Within PET-MAD-S 1.6 (machine-learned potential), B2AsSb (space group R3m) (+3% biaxial strain in the (11-20) plane) is found to have a V/N of 16.7 A^3/atom. rock-salt titanium(IV) carbide (-0.5% [111] uniaxial strain) was studied in PW91, where its calculated energy gap equals 0.00 eV. cubic ZrRu (space group Pm-3m) (using the TiRu cell parameters) was studied in MS2, where its electronic DOS in a window of about ±0.2 eV centered on the Fermi energy equals 0.271 states/eV per atom and its average Fermi velocity equals 9.443 10⁵ m/s. rhombohedral MgHgSeTe (space group R3m) was studied in r²SCAN, where its electron effective mass m* equals 0.08 m_e. cubic BaF2 (space group Fm-3m) (at 6 GPa) was studied in PBEsol, where its calculated minimum direct band gap equals 7.346 eV. In experiments on BaF2 (Fm-3m) at ambient pressure, the smallest direct gap is 11.0 eV (far-UV reflectance). fluorite-type lanthanum dihydride was studied in LDA, where its V/N equals 14.3 A^3/atom. As measured, it has a volume of 15.09 Å³/atom (diffraction). Within PBEsol, cubic HfNi2 (space group Fd-3m) (using the YNi2 cell parameters) is found to have an electronic DOS in a window of about ±0.2 eV centered on the Fermi energy of 0.646 states/eV per atom, a G_Hill of 59.60 GPa, a polycrystalline Young's modulus (Hill) of 153.6 GPa, an elastic constant C11 of 196.8 GPa, an elastic constant C12 of 83.09 GPa and an elastic constant C44 of 61.50 GPa. marcasite-type FeSe2 (space group Pnnm) (+1% uniaxial strain along [001]) was studied in PBEsol (remark: without LO-TO splitting), where its highest Γ-point phonon frequency equals 321 cm⁻¹.